compound, space group, system, functional, heat of formation [eV/atom], expt.
Rh5In6, P4/mmm, -, DFT-PBE, -0.38, -
La2RuP2, No. 129, -, DFT-r2SCAN, -1.39, -
Te11Cl2, C2, -, r2SCAN+D4, -0.11, -
ScHf2TiTe2, No. 12, -, r2SCAN+rVV10, -0.68, -
Rb2PtSb2, Cmcm, -, DFT-PBE, -0.46, -
RaTaCl7, P312, -, DFT-PBE, -1.74, -
ScPdSn, No. 190, -, DFT-PBE, -0.85, -
YScSi3, No. 51, -, DFT-r2SCAN, -0.67, -
LiNiF4, No. 36, -, r2SCAN+U, -2.24, -
CsAgAu2S2, No. 12, -, r2SCAN+rVV10, -0.52, -
Cs2O, No. 189, -, DFT-PBE, -0.86, "Cs2O (R-3m): formation enthalpy -345.9 kJ/mol, or -1.195 eV/atom (298 K, thermochemical tables)"
Li3Ge, R-3m, -, DFT-PBE, -0.36, -
Zr6Ta2C7, Fm-3m, -, DFT-r2SCAN, -0.88, -
SrMnCoSi2, No. 123, -, DFT-r2SCAN, -0.43, -
CsVO3, Pm-3m, -, r2SCAN+rVV10, -1.99, -
double perovskite Sr2CrMoO6, No. 225, -, DFT-HSE06, -2.57, -
BaSrHg2O4, No. 10, -, HSEsol, -1.72, -
Mg2HF3, No. 12, -, DFT-HSE06, -2.78, -
PtPoO4, No. 14, -, r2SCAN+rVV10, -0.89, -
Tl2WCl6, No. 139, -, r2SCAN+rVV10, -1.21, -
Li13Co6RuO20, No. 1, -, r2SCAN+U, -1.71, -
Ga2SiBr6, No. 2, -, r2SCAN+D4, -0.76, -
HfZr2Te3S2, No. 166, no spin, r2SCAN+rVV10, -1.35, -
K2HfS3, No. 193, -, r2SCAN+rVV10, -1.71, -
TiFeCoGe, R-3m, -, DFT-r2SCAN, -0.38, -
Li2ZrSiO5, P4/nmm, -, r2SCAN+D4, -3.05, -
Gd2Th4O11, No. 8, -, DFT-r2SCAN, -4.01, -
KInAt4, I222, -, DFT-r2SCAN, -0.83, -
NiV2O6, No. 136, -, r2SCAN+U, -2.01, -
Ti2Be3Ga, No. 166, -, DFT-r2SCAN, -0.34, -
NbRhAs, No. 62, -, DFT-r2SCAN, -0.66, -
SiO2, No. 140, -, DFT-PBE, -2.38, "SiO2 (low quartz, P3121): formation enthalpy -910.86 kJ/mol (298.15 K, fluorine combustion calorimetry)"